Simulation summary

VTaO4 (Cmmm), (100) facet, 13.1 Å thick film; PBEsol; net magnetic moment: 0.30 μB/atom
CsRb (P2_1/m); PBEsol; lattice constant a: 5.050 Å; lattice constant b: 8.376 Å; lattice constant c: 9.178 Å; density: 1.879 g/cm³; mean distance to the nearest neighbour: 4.957 Å; β of the conventional cell: 96.18 °
B1 cadmium oxide, Cr substitutional on Cd, 25% Cr substitution; HSE06 (remark: doubtful: differences from other cells or methods may come from unequal k-meshes, smearings or other settings); net spin moment of the cell: 3.926 μB
rutile titanium dioxide (P4_2/mnm), (001) facet, 7.4 Å thick film; PBE; calculated smallest direct gap: 1.621 eV; vs experiment: bulk TiO2 (rutile, P42/mnm): smallest direct gap 3.2 eV
CaLi2 (I4/mmm), (100) facet, 9.5 Å thick film; PW91; work function: 2.90 eV
MnP-type nickel monosilicide; PBEsol; volume: 11.8 Å³/atom; vs experiment: volume 12.09 Å³/atom (diffraction)
In2Ga2PSb3 (R3m); PBEsol; density of states within about 0.4 eV of the Fermi level: 0.110 states/eV per atom
silica (P1), neutral H interstitial, cell size N_atoms = 24; HSE06@PBE; calculated widest gap near the Fermi level: 6.706 eV; calculated gap between filled and empty levels: 6.706 eV; net spin moment of the cell: 1 μB; largest spin moment on one atom: 0.264 μB; vs experiment: undoped SiO2 (quartz, P3121): band gap 9.0 eV (approximate)
Sn2S3Se (Cm), two-dimensional crystal, 1-layer slab; PBEsol+D3(BJ) (remark: doubtful: it includes the strain energy of another functional's geometry); formation energy: -0.41 eV/atom
ScBiSb2Te6 (Pm); r²SCAN+rVV10 (remark: doubtful: it includes the strain energy of another functional's geometry); energy of mixing from BiSbTe3 and ScSbTe3 in the P2/m structure: -4.176 meV/atom
Si6GeC5 (P31m), Bi substitutional on Si (site 2 of 3), 16.7% Bi substitution; r²SCAN; lattice constant a: 5.757 Å; lattice constant c: 5.493 Å; mean distance from the doped site to its 4 nearest neighbours: 2.423 Å; change in volume per atom: 11.76 %
cadmium zirconate (R3c); PBEsol; mean electron effective mass: 0.41 m_e
B2 MgSc (Pm-3m), Li substitutional on Mg, 1 out of 16; r²SCAN+SOC; density of states within about 0.4 eV of the Fermi level: 1.030 states/eV per atom
tetragonal tungsten disilicide, neutral C interstitial, cell size N_atoms = 27; LDA; largest shift of a host atom: 0.234 Å
Si3CSn2 (P3m1), Co substitutional on Si (next to 1 Si and 3 Sn), 1 out of 12; LAK; density of states within about 0.4 eV of the Fermi level: 0.231 states/eV per atom
GeSiO4 (P2_1/c), (010) facet, 4.3 Å thick film; vdW-DF-cx; ionization energy: 8.78 eV